Computed values

Compound, Symmetry, System, Method, Remark, Result, measured
Ra2ZnWO6, Fm-3m, -, DFT-HSE06, -, calculated least direct gap 4.54 eV, -
Pr4Mn3GeO12, P-1, -, r²SCAN+U, -, volume 12.2 Å³ per atom, -
Cs2CuMnF6, I4/mmm, -, r²SCAN+U, -, formation energy -2.67 eV per atom, -
Na2Al2Sb2O7, P321, -, DFT-PBE, -, formation energy -2.08 eV per atom, -
Mg2Mn2AsBr5, P-3m1, -, r²SCAN+U+rVV10, -, largest atomic moment 4.49 μB; magnetisation 0.00 T; lead of parallel spins over the best other order -181 meV per magnetic atom, -
KBrO3, R3m, -, DFT-r2SCAN, -, volume 18.9 Å³ per atom, volume 16.95 Å³/atom (diffraction)
Th3Fe4Ge4, I4/mmm, -, DFT-r2SCAN, -, volume 19.4 Å³ per atom, -
Na2FeF4, Cm, -, r²SCAN+rVV10, the magnetic order is undecided, largest atomic moment 3.38 μB; magnetisation 0.51 T; lead of parallel spins over the best other order 0.0 meV per magnetic atom, -
K3Rh5Te10, C2/m, -, DFT-r2SCAN, -, density 5.73 g/cm³; energy above competing phases 14 meV/atom; cohesive energy 3.56 eV/atom; states at Fermi level 0.34 per eV per atom, -
GdNi2Ge2, I4/mmm, -, DFT-r2SCAN, -, density 8.65 g/cm³; energy above competing phases -43 meV/atom; cohesive energy 4.91 eV/atom; states at Fermi level 0.66 per eV per atom, -
VOF, P21/m, -, r²SCAN+rVV10, -, calculated least direct gap 0.64 eV, -
Bi2SnTe4, R-3m, -, DFT-r2SCAN, -, volume 35.0 Å³ per atom, -
MgVO3, R-3, -, r²SCAN+rVV10, -, largest atomic moment 0.72 μB; magnetisation 0.00 T, -
Ta4CoSi, I422, "(110) surface, no spin", DFT-r2SCAN, -, surface energy 3.00 J/m², -
CsMoP2Se7, C2, -, DFT-r2SCAN, -, largest atomic moment 2.02 μB; magnetisation 0.00 T; lead of parallel spins over the best other order -28 meV per magnetic atom, -
CaHI, P4/nmm, -, r²SCAN+rVV10, -, net magnetic moment 0.00 μB per atom, -